Calculated properties

Formula & Symmetry & System & Theory & Remark & Result & observed \\
\hline
Cd$_{5}$HgSe$_{3}$Te$_{3}$ & P3m1 & - & r2SCAN+D4 & - & theoretical band gap 0.33 eV & - \\
ordered CdSe$_{0.6}$Te$_{0.4}$ & Imm2 & biaxially strained by -0.8% in the (010) plane & DFT-HSE06 & without LO-TO splitting & highest zone-center phonon frequency 189 cm⁻¹ & - \\
Mg$_{4}$TaNbN$_{6}$ & C2 & - & DFT-PBEsol & without LO-TO splitting & highest zone-center phonon frequency 707 cm⁻¹ & - \\
Rb$_{2}$NaInF$_{6}$ & I4/m & - & PET-MAD-S 1.6 (machine-learned potential) & doubtful & shear modulus (Hill average) 23.68 GPa; Young's modulus (Hill average) 60.18 GPa; elastic constant C11 74.15 GPa; elastic constant C12 33.33 GPa; elastic constant C13 23.86 GPa; elastic constant C33 83.28 GPa & - \\
2H-YCuO$_{2}$ & P6$_{3}$/mmc & - & CAM-B3LYP & - & onset of strong absorption (10 per μm) 7.336 eV; reflectance at 589 nm 8.366 %; refractive index at 589 nm 1.814; extinction coefficient at 589 nm 0.000; refractive index at 193 nm 2.180; extinction coefficient at 193 nm 0.000 & - \\
In$_{2}$SnSe$_{4}$ & C2/m & - & PET-OMAD-S (machine-learned potential) & - & shear modulus (Hill average) 20.04 GPa; Young's modulus (Hill average) 51.89 GPa; Poisson's ratio (Hill average) 0.295; longitudinal speed of sound in a polycrystal 3.406 km/s; transverse speed of sound in a polycrystal 1.837 km/s; elastic Debye temperature 204.7 K & - \\
MgRh$_{5}$ & R32 & - & DFT-r2SCAN & without LO-TO splitting & highest zone-center phonon frequency 327 cm⁻¹ & - \\
Zn$_{2}$SnGePAs$_{3}$ & P1 & - & DFT-PBEsol & - & formation energy -0.15 eV per atom & - \\
NbPd$_{4}$ & I4/m & biaxially strained by -0.5% in the (001) plane & AM05 & - & density of states within about 0.2 eV of the Fermi level 0.776 states/eV per atom; energy relative to the unstrained cell 0.531 meV/atom; mean in-plane stress, positive in tension -1.138 GPa & - \\
3R-tantalum disulphide & - & biaxially strained by +2% in the (0001) plane & r2SCAN+D3(BJ) & - & volume 20.1 Å³ per atom & unstrained TaS2 (Fmm2): volume = 35.06 Å³/atom (diffraction) \\
zinc gallium oxide (ZnGa$_{2}$O$_{4}$) & Imma & - & EV93 & - & mean electron effective mass 0.25 electron masses & - \\
Ta$_{6}$C$_{5}$ & C2/m & (001) plane strained biaxially by +2%, remaining dimensions unchanged & DFT-r2SCAN & - & lowest optical phonon at the zone centre (negative if imaginary) 102.0 cm⁻¹ & - \\
NiAu$_{3}$In$_{8}$ & Pm$\bar{3}$m & - & vdW-DF-cx & doubtful & energy of mixing from AuIn2 and NiIn2 in the Fm-3m structure 3.942 meV/atom & - \\
Rb$_{2}$Ag$_{2}$HfS$_{4}$ & C222 & - & HLE17 & - & mean electron effective mass 0.53 electron masses & - \\
Mo$_{6}$RuNi & Pm$\bar{3}$ & - & MS1 & - & density of states within about 0.2 eV of the Fermi level 1.183 states/eV per atom & - \\
AgTaCl6 & R-3 & at 1 GPa & DFT-HSE06 & - & theoretical smallest direct gap 3.220 eV & - \\